Calculated properties

We ran r²SCAN on HfRhGe in #189 (at 2 gigapascals) and found that its change in volume is -1.003 %.
We ran r²SCAN on TiMoCSi in #160 and found that its density of states within about 0.2 eV of the Fermi level is 0.735 states/eV per atom and its mean Fermi velocity is 3.547 10⁵ m/s.
When ordered Zr0.4Ti0.6N in #166 (ε_biax = +1% in the (0001) plane) is calculated with PET-MAD-S 1.6 (machine-learned potential), the volume is 10.7 Å³/atom.
When NiIr in #74 is calculated with PBE, the density of states within about 0.4 eV of the Fermi level is 1.607 states/eV per atom, the spin polarisation near the Fermi level is -5.72 %, the largest spin moment on one atom is 0.263 μB and the energy relative to the P4/mmm order is 13.87 meV/atom.
When ordered PbTe0.5S0.5 in #166 is calculated with PBEsol, the lattice constant a is 4.356 Å, the lattice constant c is 21.30 Å, the density is 8.172 g/cm³ and the mean distance to the nearest neighbour is 3.028 Å.
We ran MACE-MPA-0 (machine-learned potential) on SnZnO2 in #160 (remark: without LO-TO splitting) and found that its highest zone-center phonon frequency is 516 cm-1.
We ran PBEsol on NiAs-type SnCu and found that its volume is 18.3 Å³/atom. In the lab, it shows a volume of 19.33 Å³/atom (diffraction).
When Be3CdS2Te2 in R3m is calculated with B3LYP, the computed band gap is 2.62 eV.
We ran r²SCAN on CdZnTe2 in P3m1 (+2% biaxial strain in the (0001) plane) and found that its hole mass (harmonic mean over directions) is 0.254 m_e, its energy relative to the unstrained cell is 5.944 meV/atom and its mean in-plane stress, positive in tension is 1.546 GPa.
We ran PET-OMat-S (machine-learned potential) on Pb4SSe2Te in Pm (remark: doubtful: it relaxed to a cell whose proportions differ from the given one's by over 8%) and found that its formation energy is -0.43 eV/atom.
When HfSiC2 in #186 is calculated with MACE-MPA-0 (machine-learned potential), the bulk modulus is 154 GPa.
We ran GFN1-xTB (tight binding) on In2PAs in P3m1 (P3m1 order with 12% unlike pairs) and found that its energy relative to the P3m1 order with 25% unlike pairs is -0.549 meV/atom.